Computed values

compound, symmetry, theory, result, expt.
Th2Ac2O6Te, No. 139, r2SCAN, conduction-band density of states effective mass 1.13 m_0; electron effective mass in the lightest direction 0.55 m_0; electron effective mass in the heaviest direction 19.31 m_0; vertical energy gap from the conduction band edge to the next band up 0.50 eV; hole density-of-states effective mass 8.66 m_0; minimum eigenvalue of the hole effective-mass tensor 0.45 m_0, -
BaIr2P2, P3121, HSE06, calculated minimum direct energy gap 0.50 eV, -
beta-lead(II) oxide, -, r2SCAN, theoretical density 9.04 g cm⁻³; energy above the convex hull of competing phases 11 meV atom⁻¹; cohesive energy 4.07 eV/atom, "density 9.64 g/cm³ (yellow, orthorhombic (massicot), 303 K, X-ray), cohesive energy 3.4134 eV per atom (yellow, 0 K)"
SnNBr, Pmmn, r²SCAN+rVV10, calculated EP at the smallest direct gap 0.88 eV; calculated optical absorption edge minus bandgap 0.77 eV, -
PdLi2H2, No. 139, r2SCAN, mean atomic volume 9.9 A^3/atom, -
Bi2Tl2Ag, No. 38, r2SCAN, theoretical density 10.67 g cm⁻³; energy above the convex hull of competing phases 110 meV atom⁻¹; cohesive energy 2.23 eV/atom; DOS(EF) 0.46 per eV per atom, -
Zr6MoBi2, P-62m, isotropic Eliashberg theory in PBEsol, superconducting critical temperature Tc from the isotropic Eliashberg equations 1.2 K, -
lead tellurite, No. 160, HSE06, mean atomic volume 20.6 A^3/atom, "PbTeO3 (C2/c): volume 17.46 Å³/atom (295 K, diffraction)"
CuI, P3m1, r²SCAN+D4, minimum splitting between the top two valence bands near the VBM 0.00 eV; minimum eigenvalue of the hole effective-mass tensor 1.98 m_0; hole effective mass in the heaviest direction 4.81 m_0; separation ΔE between the top valence band and the next lower band at the hole band edge 0.00 eV; largest effective mass of either carrier type along any direction 4.81 m_0; heavier of the conduction- and valence-band DOS masses 3.64 m_0, "CuI (F-43m): hole mass 1.4 m_e (from emission band temperature shift, exciton-electron collision emission)"
SnF4, R3m, r2SCAN, theoretical density 5.37 g cm⁻³; energy above the convex hull of competing phases 49 meV atom⁻¹; cohesive energy 3.93 eV/atom, "SnF4 (I4/mmm): density 4.78 g/cm³ (292 K), cohesive energy 3.69 eV per atom (heats of formation)"
Mo2Ti, No. 139, BEEF-vdW, mean atomic volume 15.9 A^3/atom, -
Na2Sn2O3, I213, r2SCAN, calculated minimum direct energy gap 0.56 eV, -
Sn2SeCl2, No. 164, r²SCAN+rVV10, mean in-plane effective mass of electrons me* 0.25 m_0, -
Ta2LaLiO7, No. 119, r2SCAN, mean atomic volume 13.5 A^3/atom, -
Au2BaPo2, No. 44, r²SCAN+rVV10, mean atomic volume 37.0 A^3/atom, -
NbTa3C4, No. 166, r2SCAN, net magnetization 0.00 μB per atom, -